First-principles data

[r²SCAN] YMn2H6 (space group F-43m): highest magnetic moment on any atom = 4.17 μ_B, volume magnetization μ0M = 0.00 T, energetic preference for ferromagnetism over the lowest-lying alternative ordering = -26 meV per magnetic atom
[r²SCAN] Ir3O7 (space group Immm) (remark: the magnetic order is undecided): highest magnetic moment on any atom = 0.77 μ_B, volume magnetization μ0M = 0.09 T, modulus of the electron spin polarization P(EF) = 1 %, energetic preference for ferromagnetism over the lowest-lying alternative ordering = -9 meV per magnetic atom
[r²SCAN] FeGa3O6 (space group Cm): highest magnetic moment on any atom = 3.77 μ_B, volume magnetization μ0M = 0.00 T, energetic preference for ferromagnetism over the lowest-lying alternative ordering = -84.6 meV per magnetic atom
[r²SCAN] MnRuAl2 (space group Fm-3m): highest magnetic moment on any atom = 3.39 μ_B, volume magnetization μ0M = 0.72 T, modulus of the electron spin polarization P(EF) = 18 %
[r²SCAN] BaSrMn2As4 (space group Pmn21): highest magnetic moment on any atom = 3.93 μ_B, volume magnetization μ0M = 0.00 T, modulus of the electron spin polarization P(EF) = 0.0 %, energetic preference for ferromagnetism over the lowest-lying alternative ordering = -466 meV per magnetic atom
[PBE] EuCrReB6 (space group Imm2): highest magnetic moment on any atom = 6.45 μ_B, volume magnetization μ0M = 0.81 T, modulus of the electron spin polarization P(EF) = 29 %, energetic preference for ferromagnetism over the lowest-lying alternative ordering = 2 meV per magnetic atom
[r2SCAN+U] FeO (space group I-4m2): highest magnetic moment on any atom = 3.31 μ_B, volume magnetization μ0M = 0.00 T [experiment: FeO (Fm-3m): ordered moment = 4.03 μB (for Fe, for the composition Fe₀.₉₉O, at 8 K, by neutron diffraction, on a powder)]
[r2SCAN+U+rVV10] Be2MnO3 (space group Pbca) (remark: the magnetic order is undecided): highest magnetic moment on any atom = 4.10 μ_B, volume magnetization μ0M = 0.00 T, energetic preference for ferromagnetism over the lowest-lying alternative ordering = -8.3 meV per magnetic atom
[r²SCAN] NbFe3Al6 (space group Pmm2): highest magnetic moment on any atom = 0.75 μ_B, volume magnetization μ0M = 0.00 T, modulus of the electron spin polarization P(EF) = 25 %
[r2SCAN+rVV10] MnFeRuSi (space group F-43m): highest magnetic moment on any atom = 3.04 μ_B, volume magnetization μ0M = 0.00 T, modulus of the electron spin polarization P(EF) = 0.0 %, energetic preference for ferromagnetism over the lowest-lying alternative ordering = -84 meV per magnetic atom
[r²SCAN] Gd3Ni3Bi4 (space group I-43d) (remark: the magnetic order is undecided): highest magnetic moment on any atom = 7.10 μ_B, volume magnetization μ0M = 0.36 T, modulus of the electron spin polarization P(EF) = 7 %, energetic preference for ferromagnetism over the lowest-lying alternative ordering = -11 meV per magnetic atom
[r2SCAN+rVV10] NiMnSe2 (space group Pmma): highest magnetic moment on any atom = 4.19 μ_B, volume magnetization μ0M = 0.00 T, energetic preference for ferromagnetism over the lowest-lying alternative ordering = -97 meV per magnetic atom
[r²SCAN] NbVSe4 (space group P2/m): highest magnetic moment on any atom = 1.52 μ_B, volume magnetization μ0M = 0.00 T, modulus of the electron spin polarization P(EF) = 0.0 %, energetic preference for ferromagnetism over the lowest-lying alternative ordering = -5 meV per magnetic atom
[r²SCAN] Gd6AuBi2 (space group P-62m): highest magnetic moment on any atom = 7.54 μ_B, volume magnetization μ0M = 2.10 T, modulus of the electron spin polarization P(EF) = 47 %, energetic preference for ferromagnetism over the lowest-lying alternative ordering = 86 meV per magnetic atom
[r2SCAN+rVV10] rocksalt MnTe: highest magnetic moment on any atom = 4.38 μ_B, volume magnetization μ0M = 0.00 T, energetic preference for ferromagnetism over the lowest-lying alternative ordering = -85 meV per magnetic atom [experiment: MnTe (NiAs type, P63/mmc): ordered moment = 5 μB (for Mn)]
[r2SCAN+rVV10] K2CrF6 (space group I4/mmm) (remark: the magnetic order is undecided): highest magnetic moment on any atom = 1.59 μ_B, volume magnetization μ0M = 0.00 T, energetic preference for ferromagnetism over the lowest-lying alternative ordering = 0.0 meV per magnetic atom